Simulation summary

monoclinic BeB2O4 (space group Cc) was studied in r²SCAN, where its ΔE_f equals -2.68 eV atom⁻¹.
Within r²SCAN, orthorhombic Na2IrO4 (space group Pbam) is found to have a ΔE_f of -1.28 eV atom⁻¹.
Within r2SCAN+D4, trigonal GeICl (space group P3m1) is found to have a ΔE_f of -0.57 eV atom⁻¹.
Within PBE, Na2BaSn (space group Pmmn) is found to have a ΔE_f of -0.35 eV atom⁻¹.
rhombohedral HgTi4TaF4 (space group R3m) was studied in r2SCAN+rVV10, where its ΔE_f equals -1.95 eV atom⁻¹.
Within PBEsol, CrMnSi (space group P3m1) is found to have a ΔE_f of -0.31 eV atom⁻¹.
Ca2Mg2TiSiO8 (space group Pmn21) was studied in r2SCANh, where its ΔE_f equals -3.24 eV atom⁻¹.
Within r2SCAN+rVV10, tetragonal Li2InAlS4 (space group I-4) is found to have a ΔE_f of -1.30 eV atom⁻¹.
Within r²SCAN, triclinic NaAgAs2S4 (space group P1) is found to have a ΔE_f of -0.41 eV atom⁻¹.
As measured, Ni2SiO4 (Fd-3m) has a formation enthalpy of -1390 kJ/mol, or -2.058 eV/atom (powder, 298.15 K). Within HSE06, gamma-nickel orthosilicate is found to have a ΔE_f of -2.10 eV atom⁻¹.
monoclinic V4Os2BeGe (space group Pm) was studied in r²SCAN, where its ΔE_f equals -0.34 eV atom⁻¹.
Within r²SCAN, tetragonal VCo3Si6 (space group P-4c2) is found to have a ΔE_f of -0.25 eV atom⁻¹.
KNiCl3 (space group Imma) was studied in r2SCANh, where its ΔE_f equals -1.64 eV atom⁻¹.
rhombohedral Li6Sn (space group R-3m) was studied in PBE, where its ΔE_f equals -0.25 eV atom⁻¹.
Within r2SCANh, Ba2H3Cl (space group P-3m1) is found to have a ΔE_f of -1.27 eV atom⁻¹.
Within r2SCAN+U, monoclinic Li2Co2GeO5 (space group Cc) is found to have a ΔE_f of -1.80 eV atom⁻¹.
Within PBE, orthorhombic W2CrB6 (space group Cmcm) (spin-paired calculation) is found to have a ΔE_f of -0.31 eV atom⁻¹.
Within PBE, orthorhombic silver thioarsenate (space group Pmn2_1) is found to have a ΔE_f of -0.09 eV atom⁻¹.
Within r2SCAN+D4, triclinic C8N4S8 (space group P-1) is found to have a ΔE_f of 0.46 eV atom⁻¹.
Within r²SCAN, half-Heusler VFeSb is found to have a ΔE_f of -0.12 eV atom⁻¹.
orthorhombic Ba2MnS3 (space group C222_1) was studied in r²SCAN, where its ΔE_f equals -2.00 eV atom⁻¹.
Within r2SCAN+rVV10, rhombohedral Ag2TiBr6 (space group R-3) is found to have a ΔE_f of -0.91 eV atom⁻¹.
orthorhombic BiCuSCl2 (space group Cmcm) was studied in HSEsol, where its ΔE_f equals -0.71 eV atom⁻¹.
orthorhombic CoMnCrO4 (space group Imma) was studied in r2SCAN+U, where its ΔE_f equals -1.97 eV atom⁻¹.